First-principles data

When unstrained C (phase not stated) is measured, the band gap is 5.47 eV (300 K). GW (G₀W₀@PBEsol) gives 4H diamond (C) in P63/mmc (+1.6% uniaxial strain along [0001], other dimensions held) a computed electronic band gap of 5.9 eV.
Experiment gives YbO (Fm-3m) a band gap of 0.25 eV (film, optical absorption). r²SCAN0 predicts that rocksalt YbO has a computed electronic band gap of 1.5 eV.
PBE predicts that Hf1 O6 Pb2 Zr1 in P4mm has an orientationally averaged effective hole mass (harmonic average) of 0.610 mₑ.
When Mg1 Se1 (phase not stated) is measured, the formation enthalpy is -1.41 eV/atom (298 K). PET-OMat-S (machine-learned potential) gives Mg1 Se1 in P6₃mc a formation enthalpy of -1.3 eV/atom.
r2SCAN gives α-Ge₃N₄ (ε_biax = +2% in the (0001) plane) a strain perpendicular to the (0001) plane of -1.166 %.
PBEsol gives Ag1 Au1 Pd6 Sn4 in C2/m (ε_biax = -1% in the (001) plane) a longest Ag bond length in the first coordination shell of 3.143 angstrom and a strain perpendicular to the (001) plane of 1.587 %.
Experimentally, Ag1 In1 Mo2 O8 (phase not stated) has an optical gap of 2.25 eV (powder, nanostructure, hydrothermal nanosheets, UV-vis diffuse reflectance). LDA predicts that Ag1 In1 Mo2 O8 in I4̄ has a computed electronic band gap of 0.8 eV.
vdW-DF-cx gives Hf1 N4 Nb3 in R3̄m (under 8 GPa pressure) a D(E) averaged from about 0.2 eV below to about 0.2 eV above E_F of 0.382 states/eV per atom.
SevenNet-l3i5+D3(BJ) (machine-learned potential) predicts that Cu2 S3 Se1 Sn1 Zn1 in C2 has a formation enthalpy of -0.5 eV/atom.
PBEsol predicts that Mg2ZnO3 in C2/m (-1% biaxial strain in the (001) plane) has a computed electronic band gap of 2.7 eV.
PBE+D4 predicts that Ag1 Cd2 Sr1 in P4/mmm (using the SrIn₂Ag cell parameters) has a computed electronic band gap of 0.0 eV.
rev-vdW-DF2 gives W2Mo2Se3Te5 in P3m1 a formation enthalpy of -0.3 eV/atom.
rev-vdW-DF2 gives zincblende SnC in F4̄3m a cell volume per atom of 17 Å3/atom.
PBE+D3(BJ) gives Li2PbPAs in P4mm a D(E) averaged from about 0.2 eV below to about 0.2 eV above E_F of 0.396 states/eV per atom.
HSEsol predicts that a 2D sheet of Bi2 Se2 Te1 has an ionization potential of 6.4 eV.
Experimentally, Si3N4 (P63/m) has a = 7.607, c = 2.911 Å (β, ceramic, sintered with BeO and MgO additions, X-ray diffraction) and a density of 3.2 g/cm³ (ceramic, hot-pressed, >95% Si3N4). PBEsol gives beta-Si₃N₄ in P6₃/m (P63/m before relaxation) a length of lattice vector a of 7.627 angstrom, a unit-cell parameter c of 2.911 angstrom, a crystal density of 3.177 g/cm^3, a ⟨d_NN⟩ of 1.737 angstrom and a shortest interatomic distance involving Si of 1.734 angstrom.
HSE06@PBE predicts that As1 In4 P3 in Pmm2 has a computed electronic band gap of 1.2 eV.
When unstrained LiTaO3 (R3c) is measured, the volume is 10.56 Å³/atom (diffraction). PBEsol gives LiTaO3 in R-3c (-1.5% uniaxial strain along [1-100]) a cell volume per atom of 11 Å3/atom.
HSE06@PBE predicts that Hf1 O4 Zr1 in I4̄m2 (under biaxial strain of +3% in the (001) plane, other dimensions fixed) has a computed electronic band gap of 5.8 eV.
PBE gives Al1 O6 Sb1 Sr2 in Fm3̄m (uniaxially strained by +0.75% along [110]) a crystal density of 5.722 g/cm^3, a ⟨d_NN⟩ of 2.109 angstrom, a min. O–1NN distance of 1.924 angstrom, a longest O bond length in the first coordination shell of 2.000 angstrom and a mean strain normal to the load axis of -0.162 %.
PBEsol predicts that Ge1 Si5 Sn2 in Cm (uniaxially strained by -2% along [100]) has a length of lattice vector a of 14.73 angstrom, a length of lattice vector b of 4.056 angstrom, a unit-cell parameter c of 6.969 angstrom, a crystal density of 4.003 g/cm^3, a ⟨d_NN⟩ of 2.425 angstrom and a min. Si–1NN distance of 2.356 angstrom.
MACE-MPA-0 (machine-learned potential) predicts that Ge1 O6 Sr2 Ti1 in Fm3̄m has a bulk modulus K of 168 GPa.
SCAN predicts that β-CrPO4 in Cmcm (remark: not the ground state) has a magnetic moment per atom of 0.5 Bohr magnetons per atom.
PBEsol gives Be1 Cd1 P4 Si2 in I4̄ (under 4 GPa pressure) a cell volume per atom of 18 Å3/atom.